ZrNiGa in P-62m, Y substituting for Zr, 1 in 9 | PBEsol | substitution energy E_sub 0.20 eV
TbPo in Fm-3m, No. 225 | PBEsol | unit cell dimension a 6.331 angstrom | mass density 9.632 g/cm^3 | average nearest-neighbor distance 3.165 angstrom | shortest nearest-neighbor distance 3.165 angstrom [experiment: a = 6.254 Å (X-ray diffraction)]
Al2SiS in I-42d | HSE06 | unit cell dimension a 5.544 angstrom | c 11.26 angstrom
monoclinic NiTi(100) surface, 8.4-Å-thick slab | LDA (remark: doubtful: it includes the strain energy of another functional's geometry) | surface energy γ 2.44 J/m²
orthorhombic barium orthosilicate in Pnma, No. 62, substitutional Sc impurity at the Ba site (20-fold site), substituted fraction x = 1/8 | HSE06 (remark: doubtful: it includes the strain energy of another functional's geometry) | substitution energy E_sub 1.75 eV
Li2Cu2TeO6 in C2/m, No. 12, substitutional Hg impurity at the Li site, substituted fraction x = 1/8 | BEEF-vdW | calculated largest Eg near the Fermi energy 0.735 eV | calculated E_LUMO − E_HOMO 0.000 eV
In5N2P3(010) surface in Cm, No. 8, 3.9-Å-thick slab | HISS | calculated minimum direct band gap 2.855 eV
double perovskite Ba2ScTaO6 in Fm-3m | LDA | heat of formation -3.58 eV/atom
La3ScO6 in Amm2, No. 38, neutral La vacancy (site 2 of 2), 30-atom supercell | r²SCAN | highest spin magnetic moment among all atomic sites 0.585 Bohr magnetons
RuCoNi2(11-20) surface in R-3m, No. 166, 5.1-Å-thick slab | PBEsol | electronic DOS in a window of about ±0.2 eV centered on the Fermi energy 1.605 states/eV per atom | DOS spin polarization near EF -37.79 % | highest spin magnetic moment among all atomic sites 1.935 Bohr magnetons
Zr2PbC in P63/mmc, neutral C vacancy, 32-atom cell, from the pure elements | MACE-MPA-0 (machine-learned potential) | ΔEf 2.92 eV
YBiO2I2, substitutional Se impurity at the I site (next to 1 Bi, 4 I, 4 O and 4 Y) in a sheet, substituted fraction x = 1/8 | WC | total spin moment ms of the cell 0.990 Bohr magnetons | highest spin magnetic moment among all atomic sites 0.307 Bohr magnetons
TiWP2 in P-3m1, neutral Ti vacancy, 36-atom cell | PBEsol | electronic DOS in a window of about ±0.4 eV centered on the Fermi energy 0.467 states/eV per atom
Mg2Pd3Sn2 in R3m, No. 160, substitutional Cd impurity at the Pd site (site 2 of 3), substituted fraction x = 1/12 | PBEsol | electronic DOS in a window of about ±0.4 eV centered on the Fermi energy 0.374 states/eV per atom
BeZn2SSe2 in Imm2, No. 44 | HLE17 | harmonic mean of the directional hole effective masses 0.469 m_0
Sc3Pd2Cu(110) surface in P4/mmm, No. 123, 9.2-Å-thick slab | optB86b-vdW | work function 3.68 eV